Simulation summary

hybrid DFT (HSE06) predicts that a Sr substitutional on Rb (site 3 of 3) in Rb3KZn2Ge2 (space group Pm, No. 6) (1/12 substitution) has a largest local spin magnetic moment μ_spin of 0.025 Bohr magnetons.
DFT (PBEsol) gives AlSiP3 (space group Pnma) a volume per atom of 17.5 A^3/atom. Experiment gives AlSiP3 (Pnma) a volume of 17.61 Å³/atom (diffraction).
DFT (r2SCAN) gives a neutral Au-on-Ca antisite in CaAuAl (space group Pnma, No. 62) (24-atom supercell, referenced to the pure elements) an energy of formation of 1.50 eV.
DFT (r2SCAN) gives Ba2Pd6GeAs (space group R-3m, No. 166) a volume per atom of 21.8 A^3/atom.
DFT (r2SCAN) gives YPtAu2 (space group I4/mmm, No. 139) a formation energy of -0.84 eV per atom.
MACE-MPA-0 (machine-learned potential) gives a neutral As monovacancy in Na3AlAs2 (space group Ibam, No. 72) (48-atom supercell, referenced to the pure elements) an energy of formation of 2.53 eV.
DFT (r2SCAN) predicts that a neutral S monovacancy (next to 1 Cd and 3 Zn) in Cd2Zn3S3Se2 (space group Cm, No. 8) (30-atom supercell, referenced to the pure elements) has an energy of formation of 3.49 eV.
DFT (PBEsol) predicts that MgPtAs (110) (space group F-43m, No. 216) (6.4 Å thick) has a surface energy σ of 1.02 J/m2.
MACE-MPA-0 (machine-learned potential) predicts that Hf4AgPd3Cu4 (space group I4mm, No. 107) has a volume per atom of 16.5 A^3/atom.
hybrid DFT (HSE06) predicts that La4GaSb (100) (space group C2/c, No. 15) (4.1 Å thick) has a computed bandgap energy of 0.00 eV.
DFT (r2SCAN) predicts that a Si substitutional on Sb (5-fold site) in uranium diantimonide (space group P4/nmm, No. 129) (1/16 substitution) (remark: doubtful: the cells may be in different spin or electronic states, so their differences needn't come from the stated change) has a DOS within ~0.4 eV of E_F of 0.924 states/eV per atom.
HISS predicts that Zr3RuFe2 (space group P4/mmm) has a computed bandgap energy of 0.00 eV.